| crystal | space group | case | measured | theory | remark | result |
|---|---|---|---|---|---|---|
| PtCu2 | - | (001) film, about 11 Å thick, with Fe for the outermost Cu | - | HSE06 | - | calculated E_gap 0.00 eV |
| Sc₂LiAlGa | No. 26 | - | - | HSE06 | - | atomic volume 19.8 A^3/atom |
| K₂RuBr₆ | No. 225 | neutral Ru vacancy defect (Vac_Ru), calculated in a cell of 36 atoms | - | PBEsol+DMFT | - | largest lasting magnetic moment of any d shell in the paramagnetic regime 2.599 μB; maximum instantaneous local moment of a d shell 2.898 μB |
| CmCdO₂ | No. 123 | - | - | TM | - | atomic volume 15.0 A^3/atom |
| L12 ScRh₃ | - | - | formation enthalpy = -206.8 kJ/mol, or -0.5358 eV/atom (powder, direct synthesis calorimetry) | HSE06 | doubtful: it includes the strain energy of another functional's geometry | formation energy from the elements -0.78 eV/atom |
| PbCdZn₂Se₄ | No. 82 | (100) face, film thickness 15.3 Å | - | PBEsol | - | electron affinity 3.76 eV |
| NbW₃Mo₈ | No. 65 | - | - | PBEsol | - | atomic volume 15.6 A^3/atom |
| MnFe₃ | No. 194 | (0001) face, film thickness 5.8 Å | - | TM | - | work function φ 4.66 eV |
| Pd₆Al₅ | No. 71 | (001) face, film thickness 19.3 Å | - | PBEsol | - | surface energy per unit area 1.45 J/m² |
| Zr4SnSe5Te5 | P3m1 | Bi substituting for Te (site 5 of 5), 1 in 15 | - | optB86b-vdW | doubtful: it includes the strain energy of another functional's geometry | substitutional energy 1.57 eV |
| Co₂PtPd | No. 123 | (110) face, film thickness 9.3 Å | - | r2SCAN | - | magnetic moment 1.22 μ_B/atom |
| Cd₆S₂Se₃Te | No. 8 | Bi replacing Se (Bi_Se) (site 2 of 3), 1/9 substitution | - | PET-OMat-S (machine-learned potential) | - | substitutional energy 2.26 eV |
| HfZrCSi | No. 123 | - | - | PBEsol | - | calculated E_gap 0.00 eV |
| tetragonal SrHfO3 | I4/mcm | In substituting for Sr, 1 in 8 | - | TM | - | net μ_spin per cell 1 μB; maximum site-projected spin moment 0.383 μB |
| SrRuAgP | No. 129 | - | - | HSE06 | - | average DOS within approximately ±0.4 eV of the Fermi level 0.294 states/eV per atom |
| CrB-type NbB | Cmcm | (100) surface, 8.2 Å film | NbB (Cmcm): work function = 3.58 eV (extrapolated to 0 K from linear high-temperature dependence) | HSE06 | - | work function φ 3.91 eV |